DFT results

formula & symmetry & system & method & result & experiment \\
\hline
layered perovskite Sr2MoO4 & I4/mmm & - & r2SCAN & a 3.898 Å; cell length c 12.96 Å; density ρ 5.652 g/cm³; average distance from each atom to its closest neighbor 2.135 Å; shortest O–neighbor distance in the first coordination shell 1.949 Å; first-shell O bond distance (max.) 2.114 Å & a = 3.918, c = 12.854 Å (powder X-ray diffraction) \\
Hf$_4$Mn & Ibam & -1% biaxial strain in the (001) plane & PBEsol & a 5.723 Å; b lattice parameter 12.51 Å; cell length c 5.401 Å; density ρ 13.21 g/cm³; average distance from each atom to its closest neighbor 2.621 Å; shortest Hf–neighbor distance in the first coordination shell 2.551 Å & - \\
NbSn$_2$S$_6$ & C2/m & +3% uniaxial strain along [001] & r2SCAN+D3(BJ) & a 13.21 Å; b lattice parameter 3.544 Å; cell length c 8.970 Å; density ρ 4.274 g/cm³; average distance from each atom to its closest neighbor 2.509 Å; shortest Nb–neighbor distance in the first coordination shell 2.471 Å & - \\
C$_6$H$_4$ClN$_3$ & Fdd2 & - & rVV10 & a 14.24 Å; b lattice parameter 22.22 Å; cell length c 7.929 Å; density ρ 1.627 g/cm³; average distance from each atom to its closest neighbor 1.228 Å & a = 14.264, b = 22.802, c = 8.226 Å (293 K, diffraction, on the paper's own axes) \\
HfZrCu2Ga2 & P-6m2 & - & r2SCAN & a 4.191 Å; cell length c 12.80 Å; density ρ 9.145 g/cm³; average distance from each atom to its closest neighbor 2.569 Å; shortest Cu–neighbor distance in the first coordination shell 2.420 Å; first-shell Cu bond distance (max.) 2.423 Å & - \\
Mg$_2$ScPd$_3$ & P4/mmm & - & PBEsol & a 3.237 Å; cell length c 9.304 Å; density ρ 7.034 g/cm³; average distance from each atom to its closest neighbor 2.757 Å & - \\
InB$_7$P$_6$As$_2$ & P3m1 & -1.6% biaxial strain in the (0001) plane & r2SCAN+D3(BJ) & a 3.125 Å; cell length c 24.87 Å; density ρ 4.153 g/cm³; average distance from each atom to its closest neighbor 1.993 Å; shortest P–neighbor distance in the first coordination shell 1.924 Å; first-shell P bond distance (max.) 1.971 Å & - \\
In$_5$Ga$_2$As$_2$Sb$_5$ & R3m & at 3 GPa & r2SCAN & a 4.381 Å; cell length c 75.39 Å; density ρ 5.853 g/cm³; average distance from each atom to its closest neighbor 2.638 Å; shortest In–neighbor distance in the first coordination shell 2.600 Å; first-shell In bond distance (max.) 2.797 Å & - \\